Simulation summary

DFT (r2SCAN) run on Ag2Pt5 in I4/mmm, fixed Ag2Ru5 cell finished: mean distance to the nearest neighbour = 2.708 Å, mean distance from the Pt site to its 12 nearest neighbours = 2.734 Å
WC run on TaNbGe in I4mm, fixed TaNbSn cell finished: density of states within about 0.2 eV of the Fermi level = 0.548 states/eV per atom, mean Fermi velocity = 4.455 10⁵ m/s
DFT (LDA) run on CoNiCuGa2 in P3m1 finished: volume = 12.6 Å³ per atom
PET-MAD-S 1.6 (machine-learned potential) run on Rb2Cu2HfS4 in C222, +1.5% uniaxial strain along [001] finished: energy relative to the unstrained cell = 1.134 meV/atom, uniaxial stress, positive in tension = 1.000 GPa
PET-MAD-S 1.6+D3(BJ) (machine-learned potential) run on BaSiCl4F2 in I4/mmm (remark: doubtful: the cell and its end members may not have kept one structure) finished: energy of mixing from BaSiF6 and BaSiCl6 in the Fm-3m structure = -22.01 meV/atom
PBEsol+SOC run on BeZnTe2 in P3m1 finished: electron effective mass = 0.35 electron masses
DFT (r2SCAN) run on full-Heusler YPd2Sn, under 10 GPa pressure finished: lowest optical phonon at the zone centre (negative if imaginary) = 85.36 cm⁻¹, electron-phonon coupling constant λ = 0.986, electrons' mean free path at 300 K = 3.195 nm; vs measured: YPd2Sn (Fm-3m) at ambient pressure: electron–phonon coupling constant = 0.7 (polycrystal, by McMillan's formula, inverted McMillan formula from Tc and the Debye temperature)
DFT (r2SCAN) run on Ga3BN2P2 in P-4m2 finished: elastic constant C33 = 240.6 GPa, elastic constant C44 = 125.7 GPa, Poisson's ratio (Hill average) = 0.229, Vickers hardness (empirical estimate) = 14.95 GPa, longitudinal speed of sound in a polycrystal = 7.667 km/s, transverse speed of sound in a polycrystal = 4.548 km/s
PET-MAD-S 1.6 (machine-learned potential) run on CdZn5S4Se2 in P3m1 finished: volume = 21.5 Å³ per atom
DFT (r2SCAN) run on HfAg2 in P4/nmm, under 7.5 GPa pressure finished: lowest optical phonon at the zone centre (negative if imaginary) = 71.50 cm⁻¹
DFT (r2SCAN) run on Zr2WTa3 in R-3m finished: density = 12.72 g/cm³, mean distance to the nearest neighbour = 2.847 Å, lattice constant a = 5.638 Å, lattice constant c = 12.93 Å, mean distance from the Ta site to its 6 nearest neighbours = 2.779 Å
hybrid DFT (HSE06) run on K3EuBi2S6 in C2/m finished: magnetic moment = 0.50 μB per atom